Calculated properties

Compound, Space group, Case, Method, Remark, Result, observed
KSn2H, P3m1, -, r2SCAN, -, calculated density 4.02 g/cm^3; atomization energy per atom 2.63 eV atom⁻¹, -
orthorhombic Cd₂BaI₆, Pmmn, -, r2SCAN+rVV10, -, formation energy from the elements -1.1 eV atom⁻¹, -
trigonal GaGeTe (gallium germanium telluride), P-3m1, -, r2SCAN+rVV10, -, electron effective mass for density of states calculations 0.14 m₀; m*e along the lightest axis 0.07 m₀; heaviest principal electron mass 0.63 m₀; interband spacing to the next-higher band at the electron band edge 0.62 eV; DOS effective mass md* for holes 1.12 m₀; effective hole mass mh* along the direction of smallest mass 0.15 m₀, -
orthorhombic LaRb₅O₄, Pmmn, -, "r2SCAN, of the electrons alone, at long wavelengths", -, real part of the refractive index 1.709; optical anisotropy Δn 0.030, -
trigonal Hg₂MgCl₂, P-3m1, -, r2SCAN+rVV10, -, calculated density 6.40 g/cm^3; formation energy with respect to competing phases 65 meV per atom; atomization energy per atom 2.46 eV atom⁻¹, -
tetragonal CuAlBr₄ (cuprous aluminum tetrabromide), P-42c, -, HSE06, -, computed smallest direct gap 4.08 eV, "optical gap = 4.39 eV (powder, diffuse reflectance onset)"
orthorhombic SnInKTe₄, I222, -, HSE06, -, computed band gap Eg 1.1 eV, -
trigonal Mg₂CaAs₂, P-3m1, "temperature: 300, grain: 50", "Boltzmann equation in PET-MAD, on a structure that the potential relaxed and DFT didn't", -, "direction-averaged lattice thermal conductivity at 300 K from the phonon BTE with a machine-learning interatomic potential 6.61 W/m-K; maximum directional lattice thermal conductivity κ_lat at T = 300 K (BTE with MLIP force constants) 7.17 W/m-K; smallest principal value of the MLIP-based BTE lattice thermal conductivity tensor at 300 K 5.49 W/m-K; max/min LTC anisotropy at 300 K (MLIP-BTE) 1.31; κL,avg (300 K, isotopically pure, BTE, MLIP) 6.70 W/m-K; average phonon linewidth as a percentage of frequency at 300 K from a BTE calculation with a machine learning potential (MLP) 1.1 %", -
orthorhombic PtNa₂Te₂, Immm, -, r2SCAN+rVV10, -, net magnetic moment μ 0.0 μ_B/atom, -
tetragonal BaNaOI, P4/nmm, -, HSE06, -, computed band gap Eg 1.1 eV, -
tetragonal Ir₂TiLi, I4/mmm, -, r2SCAN, -, calculated density 13.55 g/cm^3; formation energy with respect to competing phases 40 meV per atom; atomization energy per atom 5.80 eV atom⁻¹; total DOS at the Fermi energy 0.52 per eV per atom, -
tetragonal SnInF₃, P4/nmm, -, r2SCAN, -, computed smallest direct gap 3.63 eV, -
ZrCl, P-3m1, -, r2SCAN+rVV10, the magnetic order is undecided, net magnetic moment μ 0.1 μ_B/atom, -
tetragonal WSF₄, I4mm, -, r2SCAN+D4, -, net magnetic moment μ 0.0 μ_B/atom, -
tetragonal Rb₂PtCl₄ (rubidium tetrachloroplatinate(II)), P4/mmm, -, HSE06, -, computed smallest direct gap 3.50 eV, -
monoclinic Ti₂TlRbO₅, Cm, -, HSE06, -, computed band gap Eg 3.8 eV, -